InYN$_{2}$ (No. 156); RPBE; volume per atom: 17.5 Å³/atom
Al3Si6N11 (P4bm); DFT (PBEsol); volume per atom: 10.9 Å³/atom
PbTi$_{2}$SrO$_{6}$ (No. 123), at 2 GPa; DFT-LDA; volume per atom: 11.5 Å³/atom
orthorhombic AlAs4GaIn2 (Pmm2, #25), ε_biax = +3.6% in the (010) plane; DFT (PBEsol); volume per atom: 26.7 Å³/atom
In4Sb3Bi (Pmm2); DFT-LDA; volume per atom: 34.4 Å³/atom
tetragonal hafnium oxide, -1.5% uniaxial strain along [100]; PET-OMAD-S (machine-learned potential); volume per atom: 10.8 Å³/atom; vs expt.: unstrained HfO2 (P21/c): volume = 11.53 Å³/atom (diffraction)
MgInAlO4 (R3m), +2.4% uniaxial strain along [0001]; DFT (PBEsol); volume per atom: 11.3 Å³/atom
SrInVO4 (I4mm), at 5 GPa; DFT (PBEsol); volume per atom: 12.4 Å³/atom